First-principles data

Compound, Case, Theory, Result, lab value
trigonal V6C5, -, "PBEsol+DMFT at 600 K with a fixed double counting, paramagnetic", DMFT gap in the paramagnetic phase 0.0 eV; DMFT quasiparticle mass enhancement m*/mb 1.20; γ_DMFT per f.u. 14.8 mJ/(mol K²); largest equal-time local moment along one axis in DMFT 1.74 μB; largest screened local moment along one axis from paramagnetic DMFT 0.13 μB, "V6C5 (phase not stated): band gap 0 eV (metallic, no gap)"
cubic lanthanum titanium trioxide, "double counting: following, bands: pbesol, kelvin: 600", "PBEsol+DMFT at 600 K, paramagnetic", DMFT gap in the paramagnetic phase 0.0 eV; DMFT quasiparticle mass enhancement m*/mb 1.41; γ_DMFT per f.u. 7.1 mJ/(mol K²); local magnetic moment at long times in dynamical mean-field theory 0.22 μB; instantaneous local moment (DFT+DMFT) 1.312 μB, "LaTiO3 (Pnma): band gap 0.2 eV (300 K, optical conductivity)"